Simulation summary

AgLaSb (space group P6_3/mmc, hexagonal) | DFT-LDA | calculated bandgap 0.00 eV
AgO2Sc (space group P6_3/mmc, hexagonal) | r2SCAN meta-GGA | calculated bandgap 2.56 eV [expt.: AgO2Sc (R-3m): optical gap = 3.8 eV (powder, diffuse reflectance)]